DFT results

1. wurtzite CdS (P63mc): PBEsol bulk modulus 62 GPa; vs experimental value: bulk modulus = 62 GPa
2. monoclinic CoGe (C2/m), +3% biaxial strain in the (001) plane: PET-MAD-S 1.6 (machine-learned potential) volume 13.5 Å³/atom
3. HgZnO2 (Cmmm), +1.2% uniaxial strain along [100]: LDA energy relative to the unstrained cell 0.361 meV/atom, uniaxial stress, positive in tension 0.783 GPa
4. Co6 Ge6 Zr1 (P6/mmm, hexagonal), ε_biax = +1.6% in the (112̄0) plane: r2SCAN density of states within about 0.4 eV of the Fermi level 0.598 states/eV per atom
5. skutterudite IrSb₃, uniaxial strain ε = -0.8% along [111]: SevenNet-0 (machine-learned potential) lowest optical phonon at the zone centre (negative if imaginary) 51.08 cm⁻¹
6. Ge1 O2 Pb1 (P4/nmm, tetragonal): rev-vdW-DF2 lattice constant a 3.804 Å, lattice constant c 9.744 Å, density 7.346 g/cm³, mean distance to the nearest neighbour 2.178 Å
7. Ga2S2Se (Imm2), +2.4% biaxial strain in the (100) plane: PBEsol volume 23.1 Å³/atom
8. RhSb3 (Im-3), -2.4% biaxial strain in the (001) plane: LDA volume 23.5 Å³/atom; vs experimental value: unstrained RhSb3 (Im-3): volume = 24.59 Å³/atom (diffraction)
9. Ca2AsCl (P3m1), +1.5% biaxial strain in the (0001) plane: PBEsol (remark: without LO-TO splitting) highest zone-center phonon frequency 246 cm-1
10. ordered Fe₃Ge₀.₅Si₀.₅ (P4/mmm, tetragonal), ε_biax = -2% in the (001) plane: r2SCAN net magnetic moment 1.89 μB/atom
11. CrFeAl2Ge2 (P-4m2), +2% biaxial strain in the (100) plane: PBE calculated band gap 0.00 eV
12. rhombohedral Bi2Se3 (R-3m): GW (G0W0@PBE) calculated band gap 0.40 eV; vs experimental value: band gap = 0.27 eV (tetradymite, 298 K)